Calculated properties

## Ba4EuO12Pt3 (No. 12)
r²SCAN results
energy of formation: -2.02 eV per atom

## Br6Cu2K2Mn (No. 12)
r²SCAN+U+rVV10 results
energy of formation: -1.14 eV per atom

## anti-ThCr2Si2-type BiCe2O2
r²SCAN results
energy of formation: -2.87 eV per atom

## AsN2PV4 (No. 187)
r²SCAN results
energy of formation: -0.93 eV per atom

## CoPt (No. 12)
r²SCAN results
energy of formation: -0.08 eV per atom
experiment: CoPt (P4/mmm): formation enthalpy = -25 kJ/mol (thermochemical compilation)

## SrRhBi (P21/m)
r²SCAN+rVV10 results
energy of formation: -0.58 eV per atom

## Ca2Cu3IrSn4 (No. 115)
r²SCAN results
energy of formation: -0.33 eV per atom

## La2Pd4Ga3Al (P-4m2)
r²SCAN results
energy of formation: -0.88 eV per atom